Computed values

We ran SCAN on TaRuAs in F$\bar{4}$3m, #216 (+1.5% equibiaxial strain in (111)) and found that its calculated direct gap E$_{g}$,dir is 0.791 eV.
When SrScNiAs2 in I-4m2 is calculated with PET-OMat-S (machine-learned potential), the elastic stiffness coefficient c$_{44}$ is 22.57 GPa, the Poisson's ratio (Hill) is 0.320, the longitudinal sound velocity v$_{l}$ (polycrystalline) is 3.981 km/s, the polycrystalline transverse sound velocity is 2.050 km/s and the θ$_{D}$^el is 245.2 K.
We ran DFT-r2SCAN on NiAs-type SnCu (+2.4% equibiaxial strain in (10$\bar{1}$0)) and found that its atomic volume is 19.0 A^3/atom. Experimentally, unstrained SnCu (P63/mmc) has a volume of 19.33 Å³/atom (diffraction).
When AuAgSn in Imm2, #44 is calculated with DFT (LDA), the formation enthalpy is -0.07 eV/atom.
When Pb4Hg2Se5Te in P-3m1 is calculated with BEEF-vdW, the formation enthalpy is -0.37 eV/atom.
We ran DFT (LDA) on CsRbMg$_{2}$Bi$_{2}$ in P4mm, #99 and found that its frequency of the lowest Γ-point optical mode (negative values denote imaginary frequencies) is 48.63 cm-1.
We ran DFT-r2SCAN on Mg$_{3}$N$_{2}$ in R$\bar{3}$c, #167 and found that its frequency of the lowest Γ-point optical mode (negative values denote imaginary frequencies) is 231.1 cm-1, its mean κ$_{lat}$ (T = 300 K) is 17.02 W/(m K), its basal-plane (⊥ c) lattice thermal conductivity at T = 300 K is 16.57 W/(m K), its κ$_{L}$ along the c axis at 300 K is 17.93 W/(m K) and its Tr(κ$_{L}$)/3 at 300 K with zero isotopic mass variance is 17.84 W/(m K).
We ran DFT-r2SCAN on In2Ga2AlAs5 in I-4m2 (remark: without LO-TO splitting) and found that its highest phonon wavenumber at q = 0 (without LO–TO splitting) is 366 cm-1.
When CuAl2-type Ta2Ni in I4/mcm is calculated with DFT-HSE06, the frequency of the lowest Γ-point optical mode (negative values denote imaginary frequencies) is 62.75 cm-1.
We ran PET-OMAD-S (machine-learned potential) on fergusonite LaNbO4 in C2/c (+2.4% biaxial strain in the (001) plane, other dimensions held) and found that its total energy per atom referenced to zero strain is 10.78 meV/atom and its average in-plane stress (tensile positive) is 4.166 GPa.
When Mg$_{2}$Y$_{2}$ZnAu$_{3}$ in I4mm, #107 is calculated with DFT-PBEsol, the calculated VBM–CBM gap is 0.00 eV.
When SrGe2Br3Cl3 in Cm is calculated with DFT (LDA), the hole effective mass (harmonic mean over directions) is 1.217 mₑ.
When orthorhombic BeSiN$_{2}$ (+1.6% equibiaxial strain in (001)) is calculated with DFT-r2SCAN, the total energy per atom referenced to zero strain is 7.796 meV/atom and the average in-plane stress (tensile positive) is 9.067 GPa.
When HfVTi$_{2}$N$_{4}$ in Pmm2, #25 is calculated with OFR2, the formation enthalpy is -1.71 eV/atom.
When ZnZrO3 in Pnma is calculated with optB88-vdW (remark: doubtful: it includes the strain energy of another functional's geometry), the formation enthalpy is -2.96 eV/atom.
When ZrCuSi in P-6m2 is calculated with DFT-HSE06, the average DOS within approximately ±0.4 eV of the Fermi level is 0.437 states/eV per atom and the largest normal-mode wavenumber at the simulation cell's Brillouin-zone center is 406.5 cm-1.
We ran DFT-PBEsol on NiPtAl$_{2}$ in P4/mmm, #123 (+0.8% axial strain in the [001] direction) (remark: without LO-TO splitting) and found that its highest phonon wavenumber at q = 0 (without LO–TO splitting) is 344 cm-1.
When BaSr$_{2}$Zn in P4/mmm, #123 is calculated with DFT (LDA), the average DOS within approximately ±0.2 eV of the Fermi level is 1.174 states/eV per atom, the ⟨v$_{F}$⟩ is 3.106 10⁵ m/s, the unscreened plasma energy averaged over polarisation directions is 3.288 eV, the ω$_{p}$ (basal plane) is 3.300 eV, the bare c-axis plasma frequency ω$_{p}$,c is 3.265 eV and the ρ$_{0λ}$ averaged over transport directions is 20.89 10⁻¹⁶ Ω m².
When MnScAlS$_{2}$Se$_{2}$ in P1, #1 is calculated with BEEF-vdW, the atomic volume is 26.4 A^3/atom.
When CaMgPH in R-3m is calculated with HSE03, the calculated VBM–CBM gap is 1.87 eV.
When Hf$_{3}$MoSe$_{5}$Te$_{3}$ in P3m1, #156 is calculated with rVV10, the frequency of the lowest Γ-point optical mode (negative values denote imaginary frequencies) is 15.51 cm-1.
When CsRbGaInO$_{4}$ in P2/m, #10 is calculated with r²SCAN+D3(BJ), the CBM effective mass is 0.31 mₑ.
We ran DFT (LDA) on 4H-Ge in P63/mmc (-1.6% uniaxial strain along [11-20]) and found that its total energy per atom referenced to zero strain is 2.213 meV/atom and its longitudinal stress in uniaxial tension (+) or compression (−) is -1.997 GPa.
When TiIrCoAl in F$\bar{4}$3m, #216 (cell parameters taken from HfIrCoAl) is calculated with MN12-SX, the magnetic moment per atom is 0.25 μB per atom.